Computed values

Ti2N2O in Cmc2_1, no. 36 (biaxial ε∥ = -2%, (100) plane) was studied in r2SCAN meta-GGA, where its longest N–X distance (X = first-shell neighbor) equals 1.914 Å.
B1 LaP was studied in DFT (PBE), where its density ρ equals 5.100 g cm⁻³, its mean nearest-neighbour distance equals 3.024 Å, its a equals 6.048 Å and its mean distance between the phosphorus site and the 6 closest atoms equals 3.024 Å. In experiments on it, the density is 5.22 g/cm³ and a = 6.02 Å (cubic).
Mg4S3Te in P3m1, no. 156 was studied in DFT (PBEsol) (remark: doubtful), where its one-third of the trace of the high-frequency dielectric tensor equals 4.647 and its static refractive index n(0) averaged over directions equals 2.156.
RbInZr2O6 in I-42m, no. 121 (at p = 2 GPa) was studied in revPBE, where its V/N equals 14 A^3/atom.
Within DFT (PBEsol), ZnCdO2 in P4/mmm, no. 123 (at p = 3 GPa) is found to have a relative change in volume ΔV/V0 of -1.764 %.
Within HSE06+D3(BJ)-ATM, γ-InSe (+1.6% uniaxial deformation along [11-20]) is found to have a calculated energy gap of 0.9 eV. In experiments on unstrained InSe (γ, R3m), the band gap is 1.25 eV (single crystal, 298 K, PL peak energy, exfoliated multilayer flake about 20 nm thick, photoluminescence).
Within PBE+D3(BJ), AlPS4 in P-42c (+1.6% biaxial strain in the (001) plane) (remark: doubtful) is found to have a length of lattice vector c of 8.471 Å.
Within RPBE, Ba3GeS4 in Pm-3m, no. 221 is found to have a V/N of 32 A^3/atom.
Within GFN1-xTB (tight binding), W3ReSSe7 in P3m1, no. 156 (remark: doubtful: it relaxed to a cell whose proportions differ from the given one's by over 8%) is found to have a V/N of 19 A^3/atom.
Within DFT (PBEsol), TaSiC2 in Pmm2, no. 25 is found to have a V/N of 11 A^3/atom.
Ga4Se3S in P3m1, no. 156 was studied in PBE+D3(BJ), where its single-crystal elastic constant C33 equals 37.73 GPa and its single-crystal elastic constant C44 equals 9.13 GPa.
Within PBEsol+D3(BJ), cubic CsPbBr3 in Pm-3m (+3% shear strain between [110] and [001]) is found to have a harmonic average of the effective mass of holes over crystal directions of 0.146 m0. Experimentally, unstrained CsPbBr3 (Pnma) has a hole mass of 0.26 m_e (angle-resolved photoelectron spectroscopy).
CaPbF4 in P4/mmm, no. 123 was studied in GW (G0W0 from PBE), where its calculated energy gap equals 6.7 eV.
AlIn3N4 in Cm (-2.25% biaxial strain in the (010) plane, other dimensions held) was studied in HSE06 hybrid DFT, where its calculated energy gap equals 1.7 eV.
Ta2O5 in Pbam was studied in DFT (PBE), where its V/N equals 18 A^3/atom. Measurements on Ta2O5 (Pmmm) find a volume of 12.73 Å³/atom (diffraction).
Within SevenNet-0 (machine-learned potential), Na2AgI3 in P-3m1, no. 164 ((0001)-plane biaxial strain: +1.6%, cell clamped out of plane) is found to have a lowest Γ-point phonon frequency excluding acoustic modes (imaginary reported as negative) of -30.07 cm⁻¹.
In4P3As in Pm, no. 6 was studied in PET-MAD-S 1.6+D3(BJ) (machine-learned potential), where its θD from elastic constants equals 268.7 K.
A 2D sheet of PtAsF (uniaxial strain εyy = +0.75%, y in-plane and ⊥ shortest lattice vector) was studied in HSE06 hybrid DFT, where its calculated energy gap equals 2.7 eV.
LaPbAlTiO6 in P4_2/mmc, no. 131 (biaxial ε∥ = -1%, (001) plane) was studied in mBJ (remark: doubtful), where its harmonic average of the effective mass of holes over crystal directions equals 0.897 m0.
Within DFT (PBE), GeSi7 in P-4m2 (-3% biaxial strain in the (001) plane) (remark: doubtful: the gap is so narrow that the bands may be inverted) is found to have a harmonic average of the effective mass of holes over crystal directions of 0.198 m0.
Ba2ScTaO6 in P4/mmm, no. 123 was studied in DFT (PBE) (remark: without LO-TO splitting), where its highest Γ-point phonon frequency equals 716 cm⁻¹.
Within DFT (PBE), La3AlO6 in P3m1 is found to have a formation energy of -3.0 eV per atom.
Li3In in Fm-3m, no. 225 was studied in r2SCAN meta-GGA, where its single-crystal elastic constant C44 equals 27.76 GPa, its VRH Poisson's ratio equals 0.250, its longitudinal acoustic velocity (polycrystalline average) equals 3.873 km/s, its transverse elastic wave velocity in the polycrystal equals 2.236 km/s and its θD from elastic constants equals 279.7 K.
Within DFT (PBEsol), ZrHfO4 in P-4m2, no. 115 (at the lattice parameters of ZrTiO4) is found to have a calculated minimum direct band gap of 4.459 eV.
TiCrC2 in R-3m, no. 166 was studied in MACE-MPA-0 (machine-learned potential) (remark: without LO-TO splitting), where its highest Γ-point phonon frequency equals 614 cm⁻¹.
Within PBE+D3(BJ), TiSnNbSe6 in Cm, no. 8 is found to have a formation energy of -0.7 eV per atom.
Within DFT-LDA, ZrSe2 in P-3m1, no. 164 is found to have a B0 of 37 GPa.
CuCl2 in Fm-3m, no. 225 was studied in r²SCAN+D3(BJ), where its electronic density of states near the Fermi level (within about 0.2 eV) equals 1.500 states/eV per atom, its ⟨vF⟩ equals 1.809 10⁵ m/s and its relative energy E_rel (reference: P4/mmm structure) equals 215.9 meV atom⁻¹.
Within PET-OMat-S (machine-learned potential), RhCo2 in C2/m, no. 12 (-1% uniaxial deformation along [010]) is found to have a strain energy Es of 0.807 meV atom⁻¹ and a uniaxial tensile stress (negative in compression) of -2.112 GPa.
Within DFT (PBEsol), CdF2 in P6_222, no. 180 is found to have a V/N of 32 A^3/atom. When CdF2 (Fm-3m) is measured, the volume is 13.03 Å³/atom (diffraction).
A 2D sheet of KI was studied in r2SCAN meta-GGA, where its calculated minimum direct band gap equals 4.870 eV.
NaFeO2 in R-3m (spins ferromagnetic) was studied in HSE06 hybrid DFT, where its magnetization M equals 0.2 μ_B/atom.